According to DFT (PBEsol), cubic perovskite calcium hafnium oxide (pressurized to 12 GPa) has a conduction-band effective mass of 0.47 m0.
According to DFT (PBEsol), MgV2O4 [Imma] has a density of states within about 0.4 eV of the Fermi energy of 0.467 states/eV per atom, a DOS spin polarization near EF of 88.43 % and a largest on-site spin moment of 1.544 Bohr magnetons. Experiment gives MgV2O4 (tetragonally distorted spinel, I-4m2) an ordered moment of 0.47 μB (for V, neutron diffraction).
According to rev-vdW-DF2, ZrMnO2Br2 [Pmm2, #25] has a heat of formation of -2.17 eV/atom.
At the DFT (PBEsol) level, AlNiY2O6 [R-3, #148] ((0001) in-plane biaxial strain of +2%, no out-of-plane cell relaxation) shows a mean nearest-neighbor separation of 1.985 angstrom, a minimum first-shell coordination distance d_min of Y of 2.244 angstrom and a first-shell Y bond distance (max.) of 2.244 angstrom.
At the DFT (PBE) level, CoGa3 [P42/mnm] (-1.5% uniaxial strain along [001], other dimensions held) shows a strain-induced change in total energy of 1.480 meV atom⁻¹ and a uniaxial tensile stress (negative in compression) of -2.176 GPa.
According to DFT (PBEsol), ordered ZnS0.2Te0.8 [R3m, #160] ((0001) in-plane biaxial strain of +2.4%, no out-of-plane cell relaxation) has a mean nearest-neighbor separation of 2.571 angstrom, a minimum first-shell coordination distance d_min of Te of 2.640 angstrom and a first-shell Te bond distance (max.) of 2.647 angstrom.
At the DFT (LDA) level, CdSnO3 [R32] (remark: doubtful: it includes the strain energy of another functional's geometry) shows a heat of formation of -1.73 eV/atom.
At the GFN1-xTB (tight binding) level, AlB3P4 [Imm2, #44] (remark: doubtful: it relaxed to a cell whose proportions differ from the given one's by over 8%) shows a V/N of 19.2 A^3/atom.
At the HSE06@PBE level, Sr2AlNbO6 [P4/mmm] (+1.5% uniaxial strain along [100]) shows a calculated band-gap energy of 2.50 eV.
According to DFT (PBEsol), ordered In0.5Ga0.5Se [I222, #23] has a V/N of 24.4 A^3/atom.
According to PW91, cubic barium zirconium oxide [Pm-3m, #221] has a conduction-band effective mass of 0.51 m0.
At the DFT (LDA) level, V2Ni [Fm-3m, #225] shows a density of states within about 0.2 eV of the Fermi energy of 1.743 states/eV per atom.
At the DFT (r2SCAN) level, ordered BaSe0.5S0.5 [P4/mmm, #123] shows a calculated band-gap energy of 2.40 eV.
According to PBE+D3(BJ), GeCrTe3 [R-3, #148] (ε_biax = +1% in the (0001) plane) has a lattice strain perpendicular to the (0001) planes of -1.498 %.
At the SCAN level, Al4ZnMgSe8 [F-43m, #216] shows a calculated band-gap energy of 2.15 eV.
According to DFT (r2SCAN), TaTiSi2 [Cmmm] has a density of states within about 0.2 eV of the Fermi energy of 0.459 states/eV per atom.